DFT results

tantalum niobium vanadium oxide Ta2NbVO10 (Pm, no. 6) | PBE (remark: doubtful: it includes the strain energy of another functional's geometry) | E_f -2.6 eV per atom
Pt5PdGe2Si (Amm2) | r2SCAN | DOS within ~0.2 eV of EF 0.213 states/eV per atom
bismuth tantalum oxide BiTaO4 (C2/c, no. 15) | PBEsol | relative energy vs. the Cmmm polymorph -139.9 meV atom⁻¹
ZrTi3O8 (P2/m), -3% biaxial strain in the (100) plane | PBE | lattice parameter a 4.870 angstrom | cell length b 2.964 angstrom | lattice parameter c 9.133 angstrom | crystallographic density Dx 4.569 g/cc | ⟨dNN⟩ 1.970 angstrom | smallest first-neighbour distance of oxygen 1.952 angstrom
vanadium nickel silicide VNiSi (F-43m, no. 216) | r2SCAN | net magnetic moment μ 0.3 μB/atom
TaVN2 (Pmm2) | r2SCAN | DOS within ~0.2 eV of EF 0.070 states/eV per atom
hafnium nitride HfN (P6_3/mmc, no. 194), +0.8% [0001] uniaxial strain | r2SCAN (remark: without LO-TO splitting) | highest Γ-point phonon frequency 641 cm⁻¹
wurtzite InP (P6_3mc, no. 186) | PBE | average volume per atom 26 Å3/atom [experiment: InP (F-43m): volume = 25.41 Å³/atom (diffraction)]
barium lead hafnium oxide BaPbHf2O6 (P4/mmm, no. 123) | SevenNet-l3i5 (machine-learned potential) | VRH shear modulus G 87.26 GPa | E_VRH 221.6 GPa | elastic modulus C11 307.6 GPa | elastic modulus C12 88.05 GPa | elastic modulus C13 85.17 GPa | elastic modulus C33 309.3 GPa
tin hafnium titanium oxide Sn2HfTiO6 (Amm2, no. 38) | PW91 | E_f -2.4 eV per atom
Hf1 Mo1 O8 Ti1 W1 (Pmmm, no. 47) | PBE (remark: doubtful: the average over energy may be far from the value at the Fermi level itself, and can even change the other way) | DOS within ~0.4 eV of EF 0.481 states/eV per atom
Cd1 Se1 Sn1 Te1 (P4mm, no. 99) | PBEsol (remark: doubtful) | DOS within ~0.2 eV of EF 0.225 states/eV per atom | ⟨vF⟩ 6.172 10⁵ m/s
magnesium niobium oxide Mg2NbO4 (Imma, no. 74) | PBEsol (remark: doubtful) | DOS within ~0.4 eV of EF 0.172 states/eV per atom
half-Heusler LiAlGe | MACE-MPA-0 (machine-learned potential) (remark: without LO-TO splitting) | highest Γ-point phonon frequency 310 cm⁻¹
C3 Si1 V4 (P6_3/mmc, no. 194) | PBEsol | lowest optical phonon frequency at Γ (imaginary shown as negative) 76.63 cm⁻¹
Ge2 Hf1 O8 Zr1 (Pmmm, no. 47), +2% (001) biaxial strain | PET-OMAD-S+D3(BJ) (machine-learned potential) | average volume per atom 11 Å3/atom
In4AlGa3P6As2 (Pm), -2.4% biaxial strain in the (001) plane | PBE | strain energy 12.73 meV atom⁻¹ | average in-plane stress (tensile positive) -3.565 GPa
C2 Ge2 Hf1 Si3 (P3m1, no. 156) | PET-OMAD-S (machine-learned potential) (remark: without LO-TO splitting) | highest Γ-point phonon frequency 794 cm⁻¹
Al1 As1 Ga2 P2 (P3m1, no. 156) | HSE03 | theoretical direct gap Eg,dir 1.880 eV
Ge1 Si10 Sn1 (Cm, no. 8), -1.2% (010) biaxial strain | PBE | hole effective mass mh* harmonically averaged over directions 0.216 m_e | strain energy 3.863 meV atom⁻¹ | average in-plane stress (tensile positive) -2.294 GPa
Ge5C3 (P3m1) | optB86b-vdW (remark: doubtful: it includes the strain energy of another functional's geometry) | E_f 1.1 eV per atom
A15 Mo3Pt (Pm-3n) | SCAN (remark: doubtful: it includes the strain energy of another functional's geometry) | E_f -0.2 eV per atom
Zn4P2S (P4/mmm) | PBEsol (remark: doubtful) | DOS within ~0.2 eV of EF 0.289 states/eV per atom
hafnium molybdenum telluride HfMoTe4 (P-6m2, no. 187) | rev-vdW-DF2 | E_f -0.4 eV per atom